NaClF [I4/mmm] | r²SCAN | mean atomic volume 17.0 Å³ per atom
C15H30InN3O3S3 [P-1, No. 2] | PET-MAD-S 1.6+D3(BJ) (machine-learned potential) | mean atomic volume 9.8 Å³ per atom
CoPd9Sn2 [P4/mmm, No. 123] | SevenNet-0 (machine-learned potential) | mean atomic volume 16.0 Å³ per atom
cinnabar (mercury(II) sulfide), at 1 GPa | r2SCAN+D3(BJ) | mean atomic volume 23.2 Å³ per atom [measured: HgS (P3221) at ambient pressure: volume 23.55 Å³/atom (diffraction)]
magnesium germanium diphosphide [I-42d, No. 122], +1% biaxial strain in the (001) plane | PBEsol+D3 | mean atomic volume 21.6 Å³ per atom
alpha-perfluoromethane [C2/c, No. 15] | rev-vdW-DF2 (remark: doubtful: two programs disagree under rev-vdW-DF2) | mean atomic volume 13.3 Å³ per atom [measured: volume 13.32 Å³/atom (diffraction)]
CoGe3La [I4mm, No. 107], +1% biaxial strain in the (001) plane | PBEsol | mean atomic volume 18.3 Å³ per atom [measured: unstrained CoGe3La (I4mm): volume 18.67 Å³/atom (diffraction)]
Sn7Ge7Si2 [P3m1], -1% biaxial strain in the (10-10) plane | PBEsol | mean atomic volume 27.0 Å³ per atom
S8Sn3Ta [P-3m1, No. 164], -0.5% biaxial strain in the (0001) plane | rev-vdW-DF2 | mean atomic volume 22.0 Å³ per atom
MoNi7 [P-6m2, No. 187], -0.5% biaxial strain in the (0001) plane | LDA | mean atomic volume 10.5 Å³ per atom
Ru7Sn3 [C2/m, No. 12] | PET-OMAD-S (machine-learned potential) | mean atomic volume 15.2 Å³ per atom
KScBi2O6 [R3], R3 order with 100% unlike pairs | r²SCAN | mean atomic volume 15.0 Å³ per atom
ordered Si0.5Sn0.5 [Fm-3m, No. 225] | MACE-MPA-0 (machine-learned potential) | mean atomic volume 22.2 Å³ per atom
hexagonal magnesium boronitride | OFR2 | mean atomic volume 12.3 Å³ per atom [measured: volume 12.46 Å³/atom (diffraction)]
B3GaN3P [Amm2, No. 38] | GFN1-xTB (tight binding) (remark: doubtful: it relaxed to a cell whose proportions differ from the given one's by over 8%) | mean atomic volume 13.9 Å³ per atom
Cu2HgS4Sn [C2, No. 5] | PET-OMat-S (machine-learned potential) | mean atomic volume 21.9 Å³ per atom